Al4Se3S in #156 by HSE06 hybrid DFT -> calculated energy band gap 1.8 eV
AlNiMn in #194, uniaxially strained by +2% along [1-100], zero transverse strain by revPBE -> calculated energy band gap 0.0 eV
VSbO5 in #38, under +4.5% shear between [001] and [010] by DFT-LDA (remark: doubtful) -> calculated energy band gap 0.6 eV
YLaS3 in #156, +1% strain applied along the [11-20] axis by DFT (PBEsol) -> calculated energy band gap 2.0 eV; vs experimental value: unstrained YLaS3 (P21/m): band gap 2.0 eV (at an unstated temperature)
Ru2LaP2 in #139, (110) plane strained biaxially by +1.2% by DFT (PBE) -> calculated energy band gap 0.0 eV; vs experimental value: unstrained Ru2LaP2 (I4/mmm): band gap 0 eV (a metal, no gap)
tetragonal SnSrO3 in #140, under 7.5 GPa pressure by HSE06@PBE -> calculated energy band gap 3.6 eV; vs experimental value: SnSrO3 (Pnma) at ambient pressure: band gap 4.1 eV
AlGa3SbAs3 in #6 by HSE06@PBE (remark: doubtful: the step to a band edge, which was taken from another method's bands, may not hold here) -> calculated energy band gap 1.0 eV
Ti2NiMgO6 in #146, under 2.5 GPa pressure by DFT (PBEsol) -> calculated energy band gap 1.2 eV
AsTaF8 in Cmmm, at 1 GPa by HSE06@PBE -> calculated energy band gap 4.3 eV
CuS in P42/mmc by PBE+D4 -> calculated energy band gap 0.0 eV
Ga2TeSe in #187 by PBE0@PBE -> calculated energy band gap 1.4 eV; vs experimental value: GaTe0.5Se0.5 (alloy, monoclinic, C2/m): band gap 1.8 eV (nanostructure, photoluminescence)
In3Al2BN6 in Cm by revTPSS -> calculated energy band gap 0.8 eV
Ge2Sb2Se2Te3 in Cm, +1% uniaxial strain along [100] by vdW-DF-cx (remark: doubtful: the gap is so narrow that the bands may be crossed or inverted) -> calculated energy band gap 0.1 eV
rutile TiO2 in P42/mnm by HSEsol -> calculated energy band gap 3.3 eV; vs experimental value: band gap 2.9 eV (rutile, indirect)
In2GaAl3N6 in Cm by PBE+D3(BJ) -> calculated energy band gap 1.5 eV
AlCuCl2Br2 in #8, -2% strain applied along the [010] axis by PBE+D3(BJ) -> calculated energy band gap 1.6 eV; vs experimental value: unstrained AlCuCl2Br2 (alloy, P-42c): optical gap 4.39 eV (diffuse reflectance onset)
MoW2NbSi8 in #10, (010) plane strained biaxially by +1% by PBE+SOC -> calculated energy band gap 0.0 eV
ZrHfSi2O8 in #12 by WC -> calculated energy band gap 1.4 eV
WSnCo2O7 in #8 by mBJ -> calculated energy band gap 2.3 eV
AlCuSiSe4 in #82 by HSE03 -> calculated energy band gap 2.6 eV
In2Au2PdSb in #115 by LDA+SOC -> calculated energy band gap 0.0 eV
GaInO3 in #155 by HSE06@PBE -> calculated energy band gap 3.2 eV; vs experimental value: GaInO3 (β-Ga2O3 type, C2/m): band gap 3.3 eV (approximate)
Sc3BiO6 in #146 by BLYP -> calculated energy band gap 3.1 eV
AlYO3 in #156 by r2SCANh -> calculated energy band gap 4.4 eV
AlGa3N4 in #6 by PBE0@PBE -> calculated energy band gap 4.1 eV; vs experimental value: Al0.25Ga0.75N (alloy): optical gap 4.2 eV (film, nanostructure, 10 K, approximate absorption edge, waveguide layer in GaN quantum dot heterostructure, photoluminescence excitation)
GaAlPSb in P3m1 by r2SCAN meta-GGA -> calculated energy band gap 0.0 eV
TiSnSi2O8 in #47, fixed SnGeSi2O8 cell by RPBE -> calculated energy band gap 1.2 eV
HgNb in #51, fixed NbRh cell by TPSS -> calculated energy band gap 0.0 eV
Ti2SnBa3O9 in #65 by PBE0 -> calculated energy band gap 4.5 eV
zinc-blende ZnS in #216 by rSCAN -> calculated energy band gap 2.7 eV; vs experimental value: band gap 3.68 eV (zinc blende, direct, bulk)
SnSiO4 in #216 by HSE06@PBE -> calculated energy band gap 4.7 eV
GaIn3As2Sb2 in #8, (010) plane strained biaxially by +1.2% by SCAN -> calculated energy band gap 0.0 eV